First-principles data

r2SCAN gives caesium tetrafluoroborate [#62] an a-axis length of 9.695 angstrom, a b-axis lattice constant of 5.748 angstrom and a unit-cell edge length c of 7.649 angstrom. As measured, CsBF4 (Pnma) has a = 9.66, b = 5.895, c = 7.637 Å (diffraction, on the paper's own axes).
HSE06+D3(BJ) gives the Hf_Ta defect in 2H-tantalum(IV) sulfide (4.17% Hf) (remark: doubtful: the cells may differ in a second way, such as a distortion that only some of them made, so their differences needn't come from the stated change) an average DOS within approximately ±0.4 eV of the Fermi level of 0.427 states/eV per atom.
HSE06 predicts that GeSc2Te4 [#119] has a calculated band gap of 0.77 eV.
rev-vdW-DF2 predicts that the V_Sr^{×} defect in ZrBi2SrO6 [#146] (40-atom cell) has a calculated largest gap near EF of 2.009 eV and a calculated energy gap between occupied and unoccupied states of 2.009 eV.
r²SCAN+rVV10 predicts that Mn substituting for Cu in CuO [P42/mmc] (1 in 16) (remark: doubtful: the cells may be in different spin or electronic states, so their differences needn't come from the stated change) has an average DOS within approximately ±0.4 eV of the Fermi level of 0.220 states/eV per atom.
mBEEF gives ordered Ga0.625Al0.375As [#115] a calculated largest gap near EF of 1.431 eV and a calculated energy gap between occupied and unoccupied states of 1.431 eV.
SG4 predicts that Zr substituting for Ti in Nb3TiC2Ge2 [P3m1] (1 in 4) (remark: doubtful: it includes the strain energy of another functional's geometry) has a ΔE_sub of 0.08 eV.
PBEsol gives alpha-molybdenum diboride (11-20) (7.5 Å film) a surface energy γ of 2.60 J/m2.
HISS gives the (110) surface of ZrTi2C3 [I4/mmm] (6.7 Å film) a calculated band gap of 0.00 eV.
r2SCAN predicts that manganese diantimonide (111) [#205] (7.5 Å film) has an average DOS within approximately ±0.4 eV of the Fermi level of 0.504 states/eV per atom, a spin polarisation near the Fermi level of -1.47 % and a largest atomic spin magnetic moment of 4.018 Bohr magnetons.
r2SCAN predicts that Rh3Fe2Cr (010) [#65] (5.6 Å film) (remark: doubtful) has a work function Φ of 4.78 eV.
HSE06 predicts that CuScSe2 (001) [#12] (11.7 Å film) has a conduction band minimum below the vacuum level of 3.55 eV.